First-principles data

formula	space group	system	functional	remark	result	expt.
trigonal AuCuSn2	#164	-	GGA-PBE	-	volume 21 Å³/atom	-
hexagonal ScInO3	#194	using the ScGaO3 cell parameters	r²SCAN	-	hole mass (harmonic mean over directions) 1.259 m_e	-
trigonal CaZrO3	#156	+2% biaxial strain in (0001), no Poisson relaxation	rigid-ion Morse (force field)	-	lowest optical phonon at the zone centre (negative if imaginary) 165.3 cm⁻¹	-
tetragonal TiTaW2	#123	-	GGA-PBEsol	-	elastic constant C13 193.6 GPa; elastic constant C33 320.4 GPa; elastic constant C44 67.07 GPa; Drude plasma energy (mean over directions) 8.031 eV; Drude plasma energy (in the basal plane) 7.941 eV; Drude plasma energy (along c) 8.210 eV	-
orthorhombic TaW2	#69	under uniaxial strain of +1.5% in the [010] direction	PET-OMAD-S (machine-learned potential)	-	volume 16 Å³/atom	-
cubic Cs2NiAuF6	#225	-	BLYP	doubtful: it includes the strain energy of another functional's geometry	formation energy -2.0 eV/atom	-
orthorhombic VRuO4	#65	-	CHGNet 0.3.0 (machine-learned potential)	doubtful: it relaxed to a cell whose proportions differ from the given one's by over 8%	volume 11 Å³/atom	-
orthorhombic MnFe2Pd4Ni5	#25	(001) biaxial strain, ε = +2%	GGA-PBEsol	-	longest distance from Ni to its first shell of neighbours 2.679 Å; strain normal to the (001) plane -2.293 %	-
CsSnCl2Br perovskite	#123	(001) biaxial strain, ε = +2%	r²SCAN	-	strain normal to the (001) plane -0.610 %	-
Si5Ge7	Cm	-	BLYP	-	computed band gap 0.0 eV	-
trigonal SnGeSe4	#164	under uniaxial strain of -1.2% in the [0001] direction	rev-vdW-DF2	-	density of states within about 0.2 eV of the Fermi level 0.245 states/eV per atom; energy relative to the unstrained cell 0.271 meV/atom; uniaxial stress, positive in tension -0.259 GPa	-
InGaAl2N4	P3m1	-	revPBE	-	computed band gap 1.0 eV	-
Nb6PtPd	P4/mmm	-0.5% biaxial strain in the (110) plane	PET-OMAD-S (machine-learned potential)	-	volume 17 Å³/atom	-
SiSn	P63/mmc	-	HSE	-	computed smallest direct gap 0.879 eV	-
tetragonal MgTaOs2C4	#99	-	r²SCAN	doubtful: it includes the strain energy of another functional's geometry	formation energy 0.5 eV/atom	-
orthorhombic LiYZnP2	#47	-	PET-OMAD-S (machine-learned potential)	without LO-TO splitting	highest zone-center phonon 457 cm-1	-
trigonal ScGe2SbTe5	#156	-	rev-vdW-DF2	-	volume 29 Å³/atom	-
Ge2Ga2S5	P-3m1	-	rev-vdW-DF2	-	density of states within about 0.2 eV of the Fermi level 0.111 states/eV per atom	-
monoclinic Cd4SSe2Te	#8	-	r²SCAN	-	computed smallest direct gap 0.886 eV	-
In2CS	P3m1	-1% biaxial strain in the (0001) plane	GGA-PBEsol	-	lattice constant a 3.752 Å; lattice constant c 6.654 Å; density 5.602 g/cm³; mean distance to the nearest neighbour 2.261 Å; shortest distance from S to its first shell of neighbours 2.538 Å; longest distance from S to its first shell of neighbours 2.748 Å	-
YFe2B2	I4/mmm	-	DFT-LDA	-	magnetic moment 0.3 μB/atom	-
CuZr	Pm-3m	-0.5% uniaxial strain along [110]	LAK	-	density of states within about 0.2 eV of the Fermi level 1.458 states/eV per atom; mean Fermi velocity 2.738 10⁵ m/s	-
trigonal VSeTe	#164	P-3m1 chemical order, 25% hetero-pairs	r²SCAN	-	density of states within about 0.4 eV of the Fermi level 0.282 states/eV per atom; spin polarisation near the Fermi level -6.91 %; largest spin moment on one atom 1.050 μB	-
tetragonal In2Ga2AlN5	#119	-	PET-OMAD-S (machine-learned potential)	-	volume 13 Å³/atom	-
orthorhombic Zr3GeO8	#65	using the Sn3GeO8 cell parameters	WC	-	computed smallest direct gap 2.291 eV	-
monoclinic PdNi3Ge4	#6	-	GGA-PBE	-	density of states within about 0.2 eV of the Fermi level 0.332 states/eV per atom	-
tetragonal SnSiO4	#119	-	GGA-PBEsol	-	lattice constant a 3.760 Å; lattice constant c 9.513 Å; density 5.206 g/cm³; mean distance to the nearest neighbour 1.838 Å	-
orthorhombic V2PBr	#38	at 2.5 gigapascals	GGA-PBE	-	computed band gap 0.0 eV	-
Ni	Fm-3m	spins ferromagnetic	DFT-LDA	-	computed band gap 0.0 eV	Ni (Fm-3m): band gap 0 eV (a metal, no gap)
Ge4SSe2Te	Pm	-	rev-vdW-DF2	-	lattice constant a 4.458 Å; lattice constant b 3.917 Å; lattice constant c 11.05 Å; density 5.233 g/cm³; mean distance to the nearest neighbour 2.560 Å; β of the conventional cell 90.65 °	-
Mn2PCl	R-3m	at 1.5 GPa	PBE+U	-	magnetic moment 0.0 μB/atom	-
orthorhombic Ti2N2ClBr	#25	+1.5% biaxial strain in (001), no Poisson relaxation	PBE+D3(BJ)	without LO-TO splitting	highest zone-center phonon 611 cm-1	-